Simulation summary

With r²SCAN, we obtain for tetragonal Ba5Sb2OTe (P4/mmm) a volume per atom of 38.8 A^3/atom.
With GGA-PBEsol, we obtain for orthorhombic Ti2CSi (Pmc2_1) a Debye temperature from elastic constants of 771.8 K.
Calculations on monoclinic HgSc2Se2Te2 (C2) (biaxially strained by +3% in the (001) plane) with SevenNet-0 (machine-learned potential) yield an elastic strain energy of 6.528 meV atom⁻¹ and an average in-plane stress (tensile positive) of 0.974 GPa.
With HSEsol, we obtain for hexagonal AuAg4In3 (P-6m2) a calculated bandgap energy of 0.00 eV.
In the lab, Sb2S3 (Pnma) shows a formation enthalpy of -35.7 kcal/mol (291 K). Calculations on orthorhombic antimony trisulfide (Fdd2) with HSE yield a formation enthalpy of -0.14 eV/atom.
With r²SCAN, we obtain for PtNi5 (P-6m2) (remark: doubtful: the result may have an error that comes from the set-up or the analysis) a lowest Γ-point phonon frequency excluding acoustic modes (imaginary reported as negative) of -262.8 cm-1.
Calculations on orthorhombic CsNaMg2SbAs (Imm2) with PBEsol+D3(BJ) yield an average electron effective mass of 0.13 m_e.
With GGA-PBEsol, we obtain for TaAs (I41md) (+1.5% uniaxial strain along [001]) an elastic strain energy of 2.000 meV atom⁻¹ and a uniaxial normal stress (compression negative) of 2.401 GPa.
Calculations on monoclinic Ba3SrZn2As2Sb2 (Pm) with GGA-PBEsol yield a volume per atom of 32.7 A^3/atom.
With GGA-PBEsol, we obtain for rhombohedral HgGa4P4S (R3m) a calculated min. direct gap of 1.166 eV.
With r²SCAN, we obtain for tetragonal K3In2Cl5 (I4/mmm) a volume per atom of 31.7 A^3/atom.
When VIr3 (Pm-3m) at ambient pressure is measured, the volume is 13.85 Å³/atom (diffraction). Calculations on VIr3 (Pm-3m) (at 6 GPa) with CHGNet 0.3.0 (machine-learned potential) yield a volume per atom of 13.8 A^3/atom.